We ran AM05 on hexagonal MnLuO3 (P63cm) and found that its lattice parameter a is 5.972 Å and its lattice parameter c is 11.385 Å. Experimentally, it has a = 6.046, c = 11.41 Å (hexagonal).
When spinel Cr2CdS4 (Fd-3m) is calculated with revTPSS, the net magnetic moment μ is 0.86 μ_B/atom. Experiment gives it a saturation moment per atom of 0.86 μB (spinel).
When monoclinic CuF2 (P21/c) is calculated with r²SCAN+rVV10, the lattice parameter a is 3.311 Å, the unit cell dimension b is 4.507 Å, the lattice parameter c is 5.289 Å and the β is 120.91 °. When it is measured, a = 3.294, b = 4.568, c = 5.358 Å (4.2 K, neutron powder diffraction, on the paper's own axes).
When pyrite-type MnS2 is calculated with rVV10, the spin magnetic moment of Mn is 1.05 μB. In experiments on it, the ordered moment is 5 μB (pyrite, for Mn).
When KAl3(SO4)2(OH)6 (R-3m) is calculated with BEEF-vdW, the aggregate shear modulus is 42.0 GPa, the effective isotropic Young modulus Y is 98.2 GPa, the polycrystalline Poisson's ratio ν is 0.169, the elastic stiffness c11 is 163 GPa, the elastic stiffness c12 is 41.3 GPa and the elastic stiffness c13 is 17.2 GPa.
We ran rVV10 on NbCuK2S4 (Fddd) and found that its average volume per atom is 25.9 Å3/atom. In the lab, NbCuK2S4 (Fddd) shows a volume of 26.50 Å³/atom (diffraction).
We ran optB88-vdW on PrScO3 (Pnma) and found that its average volume per atom is 13.2 Å3/atom. When PrScO3 (Pnma) is measured, the volume is 13.01 Å³/atom (298 K, diffraction).
When V2AlC MAX phase (P63/mmc) is calculated with r²SCAN+D3, the longitudinal sound velocity is 8.75 km/s, the transverse sound velocity is 5.34 km/s and the T_Debye is 774 K. As measured, it has a longitudinal speed of sound of 7.989 km/s (polycrystal, ultrasonic speeds of sound), a transverse speed of sound of 4.91 km/s (by ultrasonic pulse echo, on a polycrystal) and a Debye temperature of 696 K (polycrystal, from elastic constants, ultrasonic speeds of sound).
We ran PBE on double perovskite FeNaCs2Cl6 (Fm-3m) and found that its spin magnetic moment of Fe is 3.87 μB. In experiments on it, the ordered moment is 3.4 μB (for Fe, 1.5 K, neutron powder diffraction).
When β-MnS (F-43m) is calculated with r²SCAN+D4, the calculated smallest direct gap is 2.12 eV.
When layered perovskite Sr2RuO4 (I4/mmm) is calculated with r²SCAN+rVV10, the net magnetic moment μ is 0.03 μ_B/atom.
We ran PBEsol on C15 ScAl2 (Fd-3m) and found that its lattice parameter a is 7.527 Å. As measured, it has a = 7.58 Å (powder XRD).
When cubic NiO is calculated with r²SCAN+U, Reuss's bound at 300 K, the bulk modulus B is 203 GPa. As measured, it has a bulk modulus of 199 GPa (halite, static compression).
We ran revPBE on CuInTe2 (I-42d) and found that its longitudinal sound velocity is 3.37 km/s, its transverse sound velocity is 1.83 km/s and its T_Debye is 189 K. Experiment gives CuInTe2 (I-42d) a longitudinal speed of sound of 3.516 km/s (polycrystal, 295 K, ultrasonic pulse-echo), a transverse speed of sound of 1.85 km/s (at room temperature, by ultrasonic pulse-echo, on a polycrystal) and a Debye temperature of 197.5 K (polycrystal, from elastic constants, pulse-echo overlap sound velocities).
We ran r²SCAN+D3 on hexagonal close-packed Zr and found that its longitudinal sound velocity is 4.82 km/s, its transverse sound velocity is 2.51 km/s and its T_Debye is 293 K. Measurements on it find a longitudinal speed of sound of 4650 m/s, or 4.65 km/s (hexagonal, 298 K), a transverse speed of sound of 2250 m/s, or 2.25 km/s (hexagonal, 298 K) and a Debye temperature of 291 K (compiled low-temperature limit).
We ran LC-ωPBE on Tl2TeBr6 (P4/mnc) (on the r2SCAN+rVV10 structure) and found that its calculated smallest direct gap is 6.99 eV. When Tl2TeBr6 (P4/mnc) is measured, the optical gap is 2.06 eV (optical).
When Ga3Co (P42/mnm) is calculated with vdW-DF3-opt2, the average volume per atom is 15.6 Å3/atom. As measured, it has a volume of 15.33 Å³/atom (diffraction).
We ran vdW-DF3-opt2 on stannite-type SnCoCu2S4 and found that its spin magnetic moment of Co is 1.84 μB.
When Ga5Y3O12 (Ia-3d) is calculated with LDA, the bulk modulus B is 185 GPa. As measured, it has a bulk modulus of 175 GPa (garnet, single crystal, from measured elastic constants, Brillouin scattering).
We ran optB88-vdW on KCu4AsS4 (P21) and found that its lattice parameter a is 6.530 Å, its unit cell dimension b is 6.434 Å, its lattice parameter c is 9.618 Å and its β is 102.48 °.
When B2 TlBr is calculated with PBE+D3 (remark: D3 may have made this false; of the electrons alone, at long wavelengths), the optical refractive index is 2.36 and the birefringence δ is 0.000. Experimentally, TlBr (Pm-3m) has a refractive index of 2.35 (at 5000 nm).
When ZrCuCsS3 (Cmcm) is calculated with HSE06, the calculated electronic band gap is 1.57 eV. In experiments on ZrCuCsS3 (Cmcm), the band gap is 1.42 eV (diffuse reflectance).
When chalcopyrite CdSiP2 is calculated with vdW-DF2, the bulk modulus B is 62 GPa. When it is measured, the bulk modulus is 97 GPa (chalcopyrite).
When Zn2MoO4(SeO3) (P21) is calculated with r²SCANh, the lattice parameter a is 5.138 Å, the unit cell dimension b is 8.302 Å, the lattice parameter c is 7.223 Å and the β is 98.71 °.